{"compound": "yttrium orthoniobate", "space_group": "P4̄m2", "measured": "YNbO4 (monoclinic fergusonite, C2/c): band gap = 4.55 eV (powder, UV-vis diffuse reflectance)", "method": "GW (G0W0@PBE)", "calculated Eg^dir [eV]": 3.273}
{"compound": "L21 Ni₂MnSn", "system": "ε_biax = +1.6% in the (111) plane, all other strains zero", "method": "GGA-PBEsol", "average nearest-neighbour interatomic distance [Å]": 2.575, "shortest bond length from Sn to its first coordination sphere [Å]": 2.591, "d_max from Sn to its first coordination shell [Å]": 2.614}
{"compound": "NaLiS₂", "space_group": "P3m1", "system": "+1% equibiaxial strain in (0001)", "method": "PBEsol+D3", "strain energy Es [meV/atom]": 0.984, "half-trace of the in-plane stress tensor (compression negative) [GPa]": 0.829}
{"compound": "PtNi₃Si₄", "space_group": "Pm", "method": "AM05", "heat of formation [eV atom⁻¹]": -0.6}